We ran r²SCAN+rVV10 on orthorhombic ScSI (Pmmn, No. 59) and found that its maximum eigenvalue of the hole effective-mass tensor is 1.29 m₀, its hole DOS mass is 0.63 m₀, its splitting between the top two valence bands at the VBM is 0.34 eV, its minimum VB1–VB2 splitting over states near the VBM is 0.27 eV, its in-plane electron effective mass anisotropy ratio (max/min) is 3.8 and its electron mass m_n* along the lightest direction parallel to the layers is 0.97 m₀.
When rhombohedral CaSn(BO₃)₂ (R-3, No. 148) is calculated with DFT (r2SCAN), the maximum eigenvalue of the hole effective-mass tensor is 9.29 m₀, the splitting between the top two valence bands at the VBM is 0.32 eV, the smallest vertical gap to the next band up among states near the conduction band edge is 2.68 eV, the minimum VB1–VB2 splitting over states near the VBM is 0.02 eV, the absolute CBM offset between spin channels is 0.00 eV and the abs(E_v↑ − E_v↓) is 0.00 eV.
We ran r²SCAN+rVV10 on Tl5Se2I (I4/mcm) and found that its maximum eigenvalue of the hole effective-mass tensor is 0.51 m₀, its splitting between the top two valence bands at the VBM is 0.07 eV, its smallest vertical gap to the next band up among states near the conduction band edge is 0.03 eV, its minimum VB1–VB2 splitting over states near the VBM is 0.01 eV, its max(⟨m_e*⟩, ⟨m_h*⟩) is 0.36 m₀ and its electron–hole directional contrast is 2.3.
When BaHgO2 (R-3m) is calculated with DFT (r2SCAN), the maximum eigenvalue of the hole effective-mass tensor is 2.47 m₀, the hole DOS mass is 5.07 m₀, the splitting between the top two valence bands at the VBM is 0.06 eV, the minimum VB1–VB2 splitting over states near the VBM is 0.00 eV, the average effective mass m* of the heavier charge carrier relative to that of the lighter one is 2.62 and the max(⟨m_e*⟩, ⟨m_h*⟩) is 1.72 m₀.
When orthorhombic CsCr₂NS₂ (Pmm2, No. 25) is calculated with r²SCAN+rVV10, the maximum eigenvalue of the hole effective-mass tensor is 13.8 m₀, the splitting between the top two valence bands at the VBM is 0.82 eV, the smallest vertical gap to the next band up among states near the conduction band edge is 0.42 eV and the minimum VB1–VB2 splitting over states near the VBM is 0.51 eV.
When rhombohedral SnGeO₃ (R-3, No. 148) is calculated with r²SCAN+rVV10, the maximum eigenvalue of the hole effective-mass tensor is 0.65 m₀, the splitting between the top two valence bands at the VBM is 2.45 eV, the smallest vertical gap to the next band up among states near the conduction band edge is 1.14 eV and the minimum VB1–VB2 splitting over states near the VBM is 2.28 eV.
When rhombohedral indium selenobromide (InSeBr) (R3m, No. 160) is calculated with a calculation of effective masses (r²SCAN on HSE06's structure, without spin-orbit coupling) (remark: or more), the maximum eigenvalue of the hole effective-mass tensor is 50 m₀.
When orthorhombic ordered SnSe₀.₅S₀.₅ (Pmn2₁, No. 31) is calculated with DFT (r2SCAN), the maximum eigenvalue of the hole effective-mass tensor is 33.17 m₀, the splitting between the top two valence bands at the VBM is 0.34 eV, the smallest vertical gap to the next band up among states near the conduction band edge is 0.62 eV, the minimum VB1–VB2 splitting over states near the VBM is 0.05 eV and the mean in-plane m_e* (r²SCAN) is 0.17 m₀.
We ran r²SCAN+rVV10 on InTeBr (P21/c) and found that its maximum eigenvalue of the hole effective-mass tensor is 2.10 m₀, its splitting between the top two valence bands at the VBM is 0.38 eV, its smallest vertical gap to the next band up among states near the conduction band edge is 0.00 eV and its minimum VB1–VB2 splitting over states near the VBM is 0.24 eV.
When tetragonal silver(I) perrhenate (AgReO₄) (I4₁/a, No. 88) is calculated with DFT (r2SCAN), the maximum eigenvalue of the hole effective-mass tensor is 49.26 m₀, the splitting between the top two valence bands at the VBM is 0.20 eV, the smallest vertical gap to the next band up among states near the conduction band edge is 0.16 eV, the minimum VB1–VB2 splitting over states near the VBM is 0.00 eV, the max(⟨m_e*⟩, ⟨m_h*⟩) is 3.65 m₀ and the average effective mass m* of the heavier charge carrier relative to that of the lighter one is 2.91.
When monoclinic LiCrSn₂Se₆ (C2/m, No. 12) is calculated with r²SCAN+rVV10, the maximum eigenvalue of the hole effective-mass tensor is 3.61 m₀, the splitting between the top two valence bands at the VBM is 0.21 eV, the smallest vertical gap to the next band up among states near the conduction band edge is 0.24 eV and the minimum VB1–VB2 splitting over states near the VBM is 0.07 eV.
When α-stannous selenide (Pnma, No. 62) is calculated with DFT (r2SCAN), the maximum eigenvalue of the hole effective-mass tensor is 0.70 m₀, the splitting between the top two valence bands at the VBM is 0.41 eV, the smallest vertical gap to the next band up among states near the conduction band edge is 0.59 eV, the minimum VB1–VB2 splitting over states near the VBM is 0.04 eV and the r2SCAN hole effective mass averaged in the layer plane is 0.22 m₀. Measurements on it find a hole mass of 0.35 m_e (photoemission).
When tetragonal bismuth(III) oxyiodide is calculated with r²SCAN+rVV10, the maximum eigenvalue of the hole effective-mass tensor is 8.50 m₀, the splitting between the top two valence bands at the VBM is 0.17 eV, the smallest vertical gap to the next band up among states near the conduction band edge is 0.63 eV, the minimum VB1–VB2 splitting over states near the VBM is 0.00 eV and the max(⟨m_e*⟩, ⟨m_h*⟩) is 0.75 m₀.
We ran DFT (r2SCAN) on triclinic MoTe₃SeI (P-1, No. 2) and found that its maximum eigenvalue of the hole effective-mass tensor is 1.76 m₀, its splitting between the top two valence bands at the VBM is 0.46 eV, its smallest vertical gap to the next band up among states near the conduction band edge is 0.58 eV, its minimum VB1–VB2 splitting over states near the VBM is 0.26 eV and its r2SCAN hole effective mass averaged in the layer plane is 1.14 m₀.
When tetragonal BaLaFeO₄ (I4mm, No. 107) is calculated with DFT (r2SCAN) (remark: or more), the maximum eigenvalue of the hole effective-mass tensor is 50 m₀.
When orthorhombic AcCrS₃ (Imma, No. 74) is calculated with r²SCAN+rVV10, the maximum eigenvalue of the hole effective-mass tensor is 2.52 m₀, the splitting between the top two valence bands at the VBM is 0.27 eV, the smallest vertical gap to the next band up among states near the conduction band edge is 0.23 eV and the minimum VB1–VB2 splitting over states near the VBM is 0.18 eV.